First-principles data

compound; symmetry; case; method; remark; result; lab value
LiAg; Pm-3m; on the lattice of ScAg; GGA-PBE; -; "DOS within ~0.2 eV of EF 0.305 states/eV per atom; Fermi-surface average of vF 9.017 10⁵ m/s"; -
Nb₂SeS; P-6m2; -; GGA-PBEsol; -; "DOS within ~0.2 eV of EF 0.716 states/eV per atom; Fermi-surface average of vF 4.672 10⁵ m/s"; -
intermetallic Ti₂VCu₃; P3m1; under 6 GPa pressure; GGA-PBE; -; DOS within ~0.2 eV of EF 0.823 states/eV per atom; -
NaCl-type erbium arsenide; -; -; WC; -; "DOS within ~0.2 eV of EF 8.028 states/eV per atom; Fermi-surface average of vF 0.402 10⁵ m/s; spin polarization near EF -95.84 %; max. atomic spin moment ms 2.630 μB"; -
scandium antimonide; Fm-3m; same cell size and shape as ScAs; GGA-PBEsol; -; "DOS within ~0.2 eV of EF 0.179 states/eV per atom; Fermi-surface average of vF 7.899 10⁵ m/s"; -
intermetallic Fe₆ZnGa; P2/m; -; DFT-LDA; -; "DOS within ~0.2 eV of EF 0.636 states/eV per atom; spin polarization near EF -11.79 %; max. atomic spin moment ms 2.423 μB"; -
B20 nickel monosilicide; -; uniaxial strain ε = -4.5% along [111]; GGA-PBE; doubtful: the k-mesh, or the interpolation on it, may be too coarse; DOS within ~0.2 eV of EF 0.347 states/eV per atom; -
LuCu5; F-43m; -1% biaxial strain in the (001) plane; DFT-LDA; -; DOS within ~0.2 eV of EF 0.529 states/eV per atom; -
rock-salt hafnium nitride; -; -; GGA-PBEsol; -; "DOS within ~0.2 eV of EF 0.299 states/eV per atom; Fermi-surface average of vF 10.98 10⁵ m/s; G_VRH 173.0 GPa; C12 112.9 GPa; C44 127.0 GPa; S-wave velocity of the polycrystalline material 3.500 km/s"; shear modulus = 202 GPa (cubic), C12 = 119 GPa (rock salt), C44 = 150 GPa (295 K, neutron scattering)
niobium digermanide; I4/mmm; -; GGA-PBE; -; "DOS within ~0.2 eV of EF 0.319 states/eV per atom; Fermi-surface average of vF 6.804 10⁵ m/s"; -
zirconium ruthenium carbide (ZrRu₃C); Pm-3m; shear strain of +1.5% between the [001] and [110] directions; optB88-vdW; -; "DOS within ~0.2 eV of EF 0.327 states/eV per atom; energy relative to the unstrained structure 1.281 meV atom⁻¹; shear stress 1.984 GPa"; -
intermetallic Ca₂NdIn; Fm-3m; -; r2SCAN meta-GGA; -; "DOS within ~0.2 eV of EF 3.579 states/eV per atom; Fermi-surface average of vF 0.500 10⁵ m/s; spin polarization near EF 98.19 %; max. atomic spin moment ms 3.455 μB"; -